First-principles data

formula  space group  system  theory  volume [Å³ per atom]  observed
InGa$_3$P$_4$  Pm  -  CHGNet 0.3.0+D3(BJ) (machine-learned potential)  21.1  -
Al$_8$N$_5$P$_3$  P3m1  -  PET-OMat-S (machine-learned potential)  13.8  -
montroydite (mercury oxide)  -  -  LDA  15.4  volume 16.07 Å³/atom (diffraction)
Sc3GaO  Pmmm  -  PBEsol  16.3  -
Mg$_3$ZnO$_4$  P4/nmm  -  r²SCAN  9.4  -
Ta$_3$MoCo$_2$  Fmm2  -  PET-OMat-S (machine-learned potential)  15.2  -
Ca$_4$SnTe$_5$  I4/mmm  -  HSE06  32.5  -
BiSbO4  I41/a  -  SG4  13.5  BiSbO4 (C2/c): volume 12.86 Å³/atom (293 K, diffraction)
MgVRh$_2$  P4/mmm  -  PBEsol  14.1  -
Ag$_2$BiGaSe$_4$  I-4  -  vdW-DF3-opt2  28.3  -
MoVS2Se2  P-6m2  -  rVV10  19.5  -
SrHfO3  Cmcm  +1% biaxial strain in the (001) plane  PBEsol  13.7  -
AuCd$_2$GaTe$_4$  I-42m  -  HSE06  32.6  -
FrNa$_3$I$_4$  Cmmm  -  PBEsol  39.5  -
Pb$_3$SnS$_4$  R-3m  6 GPa  r²SCAN  23.9  -
HfSi$_2$C$_3$  P3m1  -  MS1  12.1  -
HfNb2Mn3  P4/mmm  -  LDA  13.9  -
Cd$_2$HgSTe$_2$  P3m1  -  PBEsol+D3(BJ)  30.0  -
CaZn$_5$Te$_6$  P-31m  -  HSE12  25.2  -
MoPt3Al2  P4/mmm  -  HSE06  14.5  -
CuAu-ordered copper indium diselenide  -  -1.5% biaxial strain parallel to (001)  PBEsol  23.9  unstrained CuInSe2 (I-42d): volume 24.30 Å³/atom (293 K, diffraction)
Li$_2$AlRhO$_4$  P2/m  -  r²SCAN  8.7  -
Cu$_2$HgTiS$_4$  I-42m  -  mBEEF  20.4  -
NbVPt2  P4/mmm  -  MS-B86bl  14.9  -
PbSn4Te5  C2/m  -  r²SCAN  32.8  -
Cs$_2$YScS$_4$  P-3m1  -  r²SCAN  27.5  -
ZnIn3PTeSe3  P1  -  PBEsol  27.6  -
Ba$_2$Zn$_2$SiSn  P-6m2  -  LDA  27.4  -
CaFeMnGe2  I-4m2  -  PET-OMat-S (machine-learned potential)  17.1  -
Be4Si3CN8  C2  -1.2% uniaxial strain along [001]  PET-OMAD-S (machine-learned potential)  8.0  -
MgZnO$_2$  P-4m2  -1.5% biaxial strain parallel to (001)  rigid-ion Morse (force field)  11.8  -
ZrZn$_2$Si  P4/mmm  -  vdW-DF2  17.7  -